Simulation summary

monoclinic FeKSi<sub>2</sub>O<sub>6</sub> in No. 5; r2SCAN+U; largest atomic magnetic moment: 3.80 Bohr magnetons; magnetic polarization J: 0.00 T; energy gain of the FM state over the most stable alternative spin configuration: -4.6 meV per magnetic atom
monoclinic Au<sub>3</sub>Fe<sub>4</sub>NaO<sub>12</sub> in No. 9; r2SCAN; largest atomic magnetic moment: 3.71 Bohr magnetons; magnetic polarization J: 0.00 T; absolute DOS spin polarization at E<sub>F</sub>: 93 %; energy gain of the FM state over the most stable alternative spin configuration: -10.2 meV per magnetic atom
tetragonal Cu<sub>2</sub>Ca<sub>3</sub>O<sub>4</sub>F<sub>2</sub> in No. 139; r2SCAN; largest atomic magnetic moment: 0.47 Bohr magnetons; magnetic polarization J: 0.00 T; energy gain of the FM state over the most stable alternative spin configuration: -43 meV per magnetic atom
hexagonal Pt<sub>6</sub>GdNaB<sub>2</sub> in No. 191; r2SCAN; largest atomic magnetic moment: 7.03 Bohr magnetons; magnetic polarization J: 0.00 T; absolute DOS spin polarization at E<sub>F</sub>: 0.0 %; energy gain of the FM state over the most stable alternative spin configuration: -3 meV per magnetic atom
CoO2 in R-3m; r2SCAN+U; largest atomic magnetic moment: 1.05 Bohr magnetons; magnetic polarization J: 0.00 T; energy gain of the FM state over the most stable alternative spin configuration: -18.1 meV per magnetic atom
Mn2NiSi6 in Cmmm; r2SCAN; largest atomic magnetic moment: 0.43 Bohr magnetons; magnetic polarization J: 0.00 T; absolute DOS spin polarization at E<sub>F</sub>: 0.0 %; energy gain of the FM state over the most stable alternative spin configuration: -2 meV per magnetic atom
beta-Fe2O(PO4) in I41/amd; r2SCAN+U; largest atomic magnetic moment: 3.81 Bohr magnetons; magnetic polarization J: 0.00 T; absolute DOS spin polarization at E<sub>F</sub>: 0.0 %; vs experiment: Fe2O(PO4) (Pnma): ordered moment 4.22 μB (for Fe, the larger of two iron sites, at 12.1 K)
monoclinic RhCuLa<sub>2</sub>O<sub>6</sub> in No. 14; r2SCAN; largest atomic magnetic moment: 0.79 Bohr magnetons; magnetic polarization J: 0.19 T; absolute DOS spin polarization at E<sub>F</sub>: 100 %; energy gain of the FM state over the most stable alternative spin configuration: 22 meV per magnetic atom
rhombohedral CuNi<sub>3</sub> in No. 166; r2SCAN (remark: the magnetic order is undecided); largest atomic magnetic moment: 0.82 Bohr magnetons; magnetic polarization J: 0.00 T; absolute DOS spin polarization at E<sub>F</sub>: 0.0 %; energy gain of the FM state over the most stable alternative spin configuration: 0.0 meV per magnetic atom
rhombohedral BaMnB<sub>2</sub>O<sub>6</sub> in No. 148; r2SCAN+rVV10; largest atomic magnetic moment: 2.52 Bohr magnetons; magnetic polarization J: 0.00 T; energy gain of the FM state over the most stable alternative spin configuration: -1 meV per magnetic atom
Li4Ti2V3O9 in C2/m; r2SCAN+U (remark: the magnetic order is undecided); largest atomic magnetic moment: 2.04 Bohr magnetons; magnetic polarization J: 0.00 T; energy gain of the FM state over the most stable alternative spin configuration: -277 meV per magnetic atom
orthorhombic In<sub>2</sub>Eu in No. 74; PBE; largest atomic magnetic moment: 6.90 Bohr magnetons; magnetic polarization J: 0.97 T; absolute DOS spin polarization at E<sub>F</sub>: 48 %; energy gain of the FM state over the most stable alternative spin configuration: 9 meV per magnetic atom
orthorhombic FeMn<sub>2</sub>V<sub>2</sub>B<sub>2</sub> in No. 59; r2SCAN; largest atomic magnetic moment: 3.54 Bohr magnetons; magnetic polarization J: 0.00 T; absolute DOS spin polarization at E<sub>F</sub>: 0.0 %
monoclinic Mn<sub>9</sub>O<sub>10</sub> in No. 12; r2SCAN+U; largest atomic magnetic moment: 4.22 Bohr magnetons; magnetic polarization J: 0.27 T; absolute DOS spin polarization at E<sub>F</sub>: 46 %; energy gain of the FM state over the most stable alternative spin configuration: -37 meV per magnetic atom
CsCo2O4 in I-4; r2SCAN; largest atomic magnetic moment: 2.74 Bohr magnetons; magnetic polarization J: 0.09 T; energy gain of the FM state over the most stable alternative spin configuration: -486 meV per magnetic atom
Na2Co5O10 in P1; r2SCAN+U; largest atomic magnetic moment: 1.05 Bohr magnetons; magnetic polarization J: 0.06 T
hexagonal Ga<sub>3</sub>MnZr<sub>5</sub> in No. 193; r2SCAN; largest atomic magnetic moment: 4.20 Bohr magnetons; magnetic polarization J: 0.00 T; absolute DOS spin polarization at E<sub>F</sub>: 0.0 %; energy gain of the FM state over the most stable alternative spin configuration: -124 meV per magnetic atom
monoclinic CrF<sub>4</sub> in No. 9; r2SCAN+U; largest atomic magnetic moment: 1.59 Bohr magnetons; magnetic polarization J: 0.00 T; energy gain of the FM state over the most stable alternative spin configuration: -1 meV per magnetic atom
Sr2ScUO6 in I4/m; PBE; largest atomic magnetic moment: 0.84 Bohr magnetons; magnetic polarization J: 0.08 T; energy gain of the FM state over the most stable alternative spin configuration: 0.0 meV per magnetic atom
monoclinic MoOCl<sub>2</sub> in No. 12; r2SCAN+rVV10 (remark: the magnetic order is undecided); largest atomic magnetic moment: 0.46 Bohr magnetons; magnetic polarization J: 0.00 T; absolute DOS spin polarization at E<sub>F</sub>: 0.0 %; energy gain of the FM state over the most stable alternative spin configuration: -4 meV per magnetic atom
rhombohedral AuCoCl<sub>3</sub> in No. 167; r2SCAN; largest atomic magnetic moment: 2.56 Bohr magnetons; magnetic polarization J: 0.00 T; energy gain of the FM state over the most stable alternative spin configuration: -61 meV per magnetic atom
trigonal MoV<sub>2</sub>I<sub>6</sub> in No. 162; r2SCAN+U+rVV10; largest atomic magnetic moment: 2.68 Bohr magnetons; magnetic polarization J: 0.00 T; energy gain of the FM state over the most stable alternative spin configuration: -5.5 meV per magnetic atom
BaFe2O5Y in No. 51; r2SCAN+U; largest atomic magnetic moment: 3.73 Bohr magnetons; magnetic polarization J: 0.00 T; energy gain of the FM state over the most stable alternative spin configuration: -169 meV per magnetic atom
orthorhombic Cm<sub>3</sub>NiPd<sub>2</sub> in No. 63; r2SCAN; largest atomic magnetic moment: 6.87 Bohr magnetons; magnetic polarization J: 0.00 T; absolute DOS spin polarization at E<sub>F</sub>: 0.0 %; energy gain of the FM state over the most stable alternative spin configuration: -16 meV per magnetic atom